formula	space group	system	functional	remark	result	observed
Na4C4P3N	Pmm2	-	MACE-MPA-0 (machine-learned potential)	doubtful: it relaxed to a cell whose proportions differ from the given one's by over 8%	ΔH_f 0.4 eV atom⁻¹	-
Mg2MnIBr5	Cm	AFM stacking of FM (010) layers	DFT-r2SCAN	-	max. atomic spin moment m_s 4.594 μ_B	-
ordered PtGe0.5Si0.5	Pmc21	-	MACE-MPA-0 (machine-learned potential)	-	mean atomic volume 16 Å^3/atom	-
C6H8N3S5Re	P-1	-	r²SCAN+rVV10	doubtful: it includes the strain energy of another functional's geometry	ΔH_f -0.2 eV atom⁻¹	-
C4H20Cl6Ir2O6	P-1	-	HSE06+D3	-	mean atomic volume 11 Å^3/atom	-
C18H14N2S4	P21/c	-1% biaxial strain parallel to (100)	r²SCAN+D3(BJ)	-	mean atomic volume 11 Å^3/atom	unstrained C18H14N2S4 (P21/c): volume = 11.28 Å³/atom (295 K, diffraction)
Al3NiCu2	P4mm	-	PET-OMat-S (machine-learned potential)	-	mean atomic volume 13 Å^3/atom	-
Sc6ZnSe2	P-62m	-	PET-OMat-S (machine-learned potential)	-	second-order elastic constant C44 56.61 GPa; ν_VRH 0.291; polycrystalline longitudinal sound velocity 5.203 km/s; transverse sound velocity v_t of the polycrystalline aggregate 2.826 km/s; elastic Debye temperature θ_D 343.0 K	-
Ca2Ir4InGe3	P-4m2	under uniaxial strain of -1.2% in the [001] direction	DFT-r2SCAN	-	average lateral strain 0.499 %	-
Sc5SeTe4	R-3m	-	DFT-PBEsol	-	second-order elastic constant C33 97.84 GPa; second-order elastic constant C44 58.82 GPa; ν_VRH 0.301; polycrystalline longitudinal sound velocity 4.524 km/s; transverse sound velocity v_t of the polycrystalline aggregate 2.414 km/s; elastic Debye temperature θ_D 280.5 K	-
CaVF5	Immm	-	SevenNet-0 (machine-learned potential)	not the ground state	G_VRH 28.75 GPa; Hill Young's modulus E_H 75.72 GPa; frequency of the highest optical mode at Γ in the computed cell 613.2 cm^-1; ν_VRH 0.317; polycrystalline longitudinal sound velocity 6.165 km/s; transverse sound velocity v_t of the polycrystalline aggregate 3.192 km/s	-
Sc2V3Rh	R-3m	-	DFT-PBEsol	-	bulk elastic modulus 145 GPa	-